Calculated properties

ScAl3N4 [P-43m], on the lattice of GaAl3N4 by WC -> theoretical smallest direct gap 3.804 eV
cubic diamond (carbon), (001) plane strained biaxially by +3.6% by PBEsol0 -> theoretical smallest direct gap 6.743 eV [experimental value: unstrained C (Fd-3m): smallest direct gap = 7.3 eV (ultraviolet reflectance with Kramers-Kronig analysis)]
HfLi8O6 [R-3], pressurized to 2.5 GPa by r²SCAN -> theoretical smallest direct gap 6.418 eV
β-copper monochloride, uniaxial strain ε = -2% along [1-100] by GFN1-xTB (tight binding) -> theoretical smallest direct gap 1.778 eV [experimental value: unstrained CuCl (zincblende, F-43m): band gap = 3.43 eV (4.2 K, direct)]
GaAlIn2O6 [R3], pressurized to 3 GPa by PBEsol -> theoretical smallest direct gap 2.242 eV
lutetium trichloride [P6_3/m], same cell size and shape as LaCl3 by HSE03 -> theoretical smallest direct gap 5.692 eV
GaN, sheet by WC -> theoretical smallest direct gap 2.608 eV
Ga2AlN3 [P3m1] by GLLB-SC -> theoretical smallest direct gap 3.586 eV [experimental value: Ga2AlN3 (alloy, P63mc): band gap = 4.09 eV (film, photoluminescence peak)]
strontium aluminum tantalate [P4/mmm], +1% [100] uniaxial strain, lateral dimensions fixed by HSE06@PBE -> theoretical smallest direct gap 3.565 eV
SnTiSi2O8 [P3], pressurized to 3 GPa by LDA -> theoretical smallest direct gap 3.511 eV
ilmenite-type NaNbO3 [R-3] by HSE06@PBE -> theoretical smallest direct gap 6.133 eV [experimental value: NaNbO3 (Pbcm): smallest direct gap = 4.45 eV (295 K, spectroscopic ellipsometry)]
In6TeS5, ultrathin sheet, uniaxial strain ε_xx = +0.75%, x ∥ shortest lattice vector by HSE06@PBE -> theoretical smallest direct gap 2.745 eV
HfZrCl8 [P2] by PBE+D3(BJ) -> theoretical smallest direct gap 3.592 eV
B3 silver monobromide, +1.5% biaxial strain parallel to (001), zero out-of-plane strain by GFN1-xTB (tight binding) -> theoretical smallest direct gap 2.601 eV [experimental value: unstrained AgBr (phase not stated): smallest direct gap = 4.44 eV (4.2 K, exciton peak plus binding energy, optical absorption)]
SnCdO2 [P4mm], at 3 GPa by PBE+D3(BJ) -> theoretical smallest direct gap 1.026 eV
GaInSc2O6 [P-3m1] by HSE06 -> theoretical smallest direct gap 3.759 eV